alpha-Sr2VO4 (I4/mmm): calculated and measured properties

### Volume
| source | value | notes |
|---|---|---|
| SCAN | 12.95 Å³/atom | calculated |
| revPBE | 13.71 Å³/atom | calculated |
| SevenNet-0 (machine-learned potential) | 13.67 Å³/atom | calculated |
| r²SCAN+U+rVV10 | 13.26 Å³/atom | calculated |
| r²SCAN+D3(BJ)-ATM | 12.96 Å³/atom | calculated |
| DFT-HSE06 | 13.24 Å³/atom | calculated |
| TM | 13.19 Å³/atom | calculated |
| MACE-MPA-0 (machine-learned potential) | 13.74 Å³/atom | calculated |
| DFT-PBE | 13.34 Å³/atom | calculated |
| DFT-PBEsol | 12.87 Å³/atom | calculated |
| rMS-RPBEl | 13.55 Å³/atom | calculated |
| DFT-r2SCAN | 13.09 Å³/atom | calculated |
| r²SCANh | 13.23 Å³/atom | calculated |
| r²SCAN+U | 13.35 Å³/atom | calculated |
| experiment | 13.22 Å³/atom | diffraction |

### Bulk modulus
| source | value | notes |
|---|---|---|
| r²SCAN+rVV10 | 153 GPa | calculated |
| r²SCAN+U | 131 GPa | calculated |
| DFT-r2SCAN | 148 GPa | calculated |
| experiment | 135 GPa | powder, Vinet fit |

### Curie-Weiss temperature
| source | value | notes |
|---|---|---|
| r²SCAN+U | -281 K | calculated |
| experiment | 47 K | tetragonal, polycrystal, Curie-Weiss fit above 100 K, SQUID magnetometry |

### Electronic dielectric constant
| source | value | notes |
|---|---|---|
| DFT-HSE06 | 4.36 | calculated |
| PBEsol+U | 5.26 | calculated |
| r²SCAN+U shifted to the HSE06 gap | 4.27 | calculated |
| experiment | 5.83 | polycrystal, 280 K, Lorentz fit to infrared reflectivity |

### Lattice constant a
| source | value | notes |
|---|---|---|
| DFT-PBEsol | 3.778 Å | calculated |
| DFT-r2SCAN | 3.799 Å | calculated |
| DFT-PBE | 3.827 Å | calculated |
| experiment | 3.837 Å | single crystal, single-crystal diffraction |
| experiment | 3.835 Å | tetragonal K2NiF4-type, ceramic, powder diffraction |
| experiment | 3.837 Å | powder, 280 K, high-resolution synchrotron XRD |

### Lattice constant c
| source | value | notes |
|---|---|---|
| DFT-r2SCAN | 12.71 Å | calculated |
| DFT-PBE | 12.75 Å | calculated |
| DFT-PBEsol | 12.56 Å | calculated |
| experiment | 12.576 Å | K2NiF4 type, powder, X-ray and neutron diffraction |
| experiment | 12.569 Å | single crystal, single-crystal diffraction |

### Highest zone-center phonon (calculated without LO-TO splitting)
| source | value | notes |
|---|---|---|
| MACE-MPA-0 (machine-learned potential) | 455.3 cm⁻¹ | calculated |
| r²SCAN+U | 594 cm⁻¹ | calculated |
| DFT-PBEsol | 577.2 cm⁻¹ | calculated |
| DFT-r2SCAN | 568.1 cm⁻¹ | calculated |
| PBEsol+U | 587 cm⁻¹ | calculated |
| PET-OMat-S (machine-learned potential) | 581.1 cm⁻¹ | calculated |
| SevenNet-l3i5 (machine-learned potential) | 554 cm⁻¹ | calculated |
| experiment | 605 cm⁻¹ | polycrystal, 280 K, Lorentz fit to infrared reflectivity |

### Néel temperature
| source | value | notes |
|---|---|---|
| r²SCAN+U | 84 K | calculated |
| experiment | 8 K | K2NiF4 type, powder, muon spin rotation |